First-principles data

- Al2NP [P-6m2]: PBE+D3(BJ) average electron effective mass 0.13 m_e
- awaruite (Ni3Fe), at 7.5 GPa: r²SCAN theoretical bandgap 0.00 eV
- TiSi3C4 [P3m1], -1.5% uniaxial strain along [11-20]: DFT-LDA a 3.116 Å, unit cell dimension c 10.28 Å, ρ 3.493 g/cm3, mean nearest-neighbor separation 1.884 Å, minimum first-shell coordination distance d_min of C 1.855 Å, distance from C to its farthest first-shell neighbor 2.059 Å
- Ga2Ge2Te5 [P-3m1]: DFT-LDA (remark: doubtful: it includes the strain energy of another functional's geometry) heat of formation -0.08 eV per atom
- LaPb2TaO6 [C2/m], +3% biaxial strain in the (001) plane: GGA-PBEsol theoretical minimum direct band gap 1.842 eV
- monoclinic aluminium niobate, +1% uniaxial strain along [100], other dimensions held: RPBE (remark: doubtful) average electron effective mass 1.46 m_e
- HfGeSiO6 [P2]: HSE theoretical minimum direct band gap 6.363 eV
- SnHgBi4Te8, sheet: r²SCAN average electron effective mass 0.11 m_e
- copper aluminum telluride (CuAlTe2) [P3m1], at 4 GPa: GGA-PBEsol (remark: without LO-TO splitting) maximum zone-center phonon frequency (no LO-TO splitting) 366 cm^-1
- Hf3WO8 [Pmmm], +2% biaxial strain in the (001) plane: r²SCAN (remark: doubtful: the average over energy may be far from the value at the Fermi level itself, and can even change the other way) DOS near E_F (about ±0.4 eV) 0.412 states/eV per atom
- In2B2N3P [Pmm2], on the lattice of Ga2B2N3P: GGA-PBE DOS near E_F (about ±0.2 eV) 0.250 states/eV per atom
- GeSi3 [P-4m2]: DFT-LDA mean atomic volume 20.3 A^3/atom
- CuPt-ordered GaAlAs2: GW (G0W0 from PBEsol) theoretical bandgap 1.44 eV
- Ga2S2Te [I41md]: r²SCAN+D3(BJ) ρ 4.346 g/cm3, mean nearest-neighbor separation 2.341 Å, a 7.073 Å, unit cell dimension c 10.12 Å, mean distance d_avg of the 2 nearest atoms from the Ga site 2.313 Å
- Cd3ZnS4 [P3m1], -1.2% biaxial strain in the (0001) plane: PET-OMAD-S (machine-learned potential) mean atomic volume 23.0 A^3/atom
- KMgAs [P4/nmm], -3% biaxial strain in the (100) plane: GGA-PBE unit cell dimension c 7.632 Å, ρ 2.927 g/cm3, mean nearest-neighbor separation 2.919 Å, minimum first-shell coordination distance d_min of K 3.398 Å, distance from K to its farthest first-shell neighbor 3.594 Å, strain perpendicular to the (100) plane 1.197 %; vs experiment: unstrained KMgAs (P4/nmm): a = 4.546, c = 7.716 Å